ordered NbOI0.5Br1.5 (space group P1) ([010] axis strained uniaxially by +1%) was studied in optB88-vdW, where its volume per atom equals 24.2 Å³ per atom.
Within r2SCAN+D4, C4O6 (space group P21/c) (at 4 GPa) is found to have a volume per atom of 9.5 Å³ per atom.
MoVS3Se (space group P3m1) was studied in LDA (remark: doubtful), where its volume per atom equals 16.8 Å³ per atom.
Within LAK, AuAg2Zn (space group I-4m2) is found to have a volume per atom of 18.1 Å³ per atom.
Within PBEsol, Mg2CdO3 (space group Cmcm) is found to have a volume per atom of 10.8 Å³ per atom.
Within PBEsol, BeZnGe2As4 (space group I-4) is found to have a volume per atom of 20.9 Å³ per atom.
ordered Sr0.5Ca1.5SnO4 (space group Pm) was studied in vdW-DF3-opt1, where its volume per atom equals 13.4 Å³ per atom.
Within PET-OMat-S+D3(BJ) (machine-learned potential), löllingite-type ruthenium diarsenide ([001] axis strained uniaxially by +1%) is found to have a volume per atom of 16.7 Å³ per atom. Experimentally, unstrained RuAs2 (Pnnm) has a volume of 16.61 Å³/atom (diffraction).
Within PET-OMAD-S (machine-learned potential), CuAl (space group Pmma) is found to have a volume per atom of 13.0 Å³ per atom. In the lab, CuAl (C2/m) shows a volume of 14.03 Å³/atom (diffraction).
Within rMS-RPBEl, ordered W0.5Mo0.5Si (space group Imm2) is found to have a volume per atom of 14.7 Å³ per atom.
ScGaAlN3 (space group I4mm) (under 8 GPa pressure) was studied in PBEsol, where its volume per atom equals 9.4 Å³ per atom.
Within BEEF-vdW, ordered In0.75Al0.25Sb0.5As0.5 (space group R3m) ((0001) biaxial strain, ε = -1.2%) is found to have a volume per atom of 31.4 Å³ per atom.
Within r2SCAN, Au2AgZn (space group P4/mmm) (under 9 GPa pressure) is found to have a volume per atom of 15.6 Å³ per atom.
Within r2SCAN, PdNiAuIn (space group Pmmm) ((001) biaxial strain, ε = -3%) is found to have a volume per atom of 15.1 Å³ per atom.
Within AM05, La2PtAu (space group R-3m) is found to have a volume per atom of 27.5 Å³ per atom.
ScInSnAl (space group P-1) was studied in HISS, where its volume per atom equals 21.2 Å³ per atom.